DFT results

thallium magnesium scandium sulfide TlMgScS3 (P2/m)
functional: r2SCAN+rVV10
rigidity modulus: 36.9 GPa
elastic modulus: 92.7 GPa

Li3Cr5Te8 (P-3m1)
functional: GGA-PBE
calculated density: 5.83 g cm⁻³
cohesive energy (E_coh): 3.20 eV atom⁻¹
total density of states (TDOS) at E_F: 0.29 per eV per atom

Ta3AlC2 (P63/mmc)
functional: r2SCAN meta-GGA
magnetic moment per atom: 0.00 μ_B/atom

Ca-Ru-Ag compound Ca3RuAg (Im-3)
functional: r2SCAN meta-GGA
volume per atom: 29.5 Å³ per atom

LaPtP (P-6m2)
functional: r2SCAN meta-GGA
calculated density: 9.52 g cm⁻³
decomposition energy ΔE_d (compound minus competing phases): 5 meV per atom
cohesive energy (E_coh): 5.88 eV atom⁻¹
total density of states (TDOS) at E_F: 0.40 per eV per atom

LuTaOTe2 (R-3m)
functional: r2SCAN+rVV10
E_f: -1.67 eV atom⁻¹

NaCuO (P63/mmc)
functional: r2SCAN meta-GGA
volume per atom: 14.2 Å³ per atom
experiment: NaCuO (I4/m): volume 15.31 Å³/atom (diffraction)

kawazulite (Bi2Te2Se)
functional: r2SCAN+D4
volume per atom: 33.4 Å³ per atom

BaSrHg2O4 (R-3m)
functional: HSEsol
computed smallest direct band-gap energy E_g,dir: 4.01 eV
calculated density: 6.72 g cm⁻³
decomposition energy ΔE_d (compound minus competing phases): 14 meV per atom

silver palladium chloride Ag2PdCl4 (P2_1/c)
functional: r2SCAN+rVV10
volume per atom: 21.6 Å³ per atom
experiment: Ag2PdCl4 (Cmce): volume 23.43 Å³/atom (diffraction)

Bi2CuO2I3 (P4/nmm)
functional: r2SCAN+rVV10
E_f: -0.86 eV atom⁻¹

BaHg2P2 (I41/amd)
functional: r2SCAN meta-GGA
calculated density: 6.51 g cm⁻³
decomposition energy ΔE_d (compound minus competing phases): 28 meV per atom
cohesive energy (E_coh): 2.52 eV atom⁻¹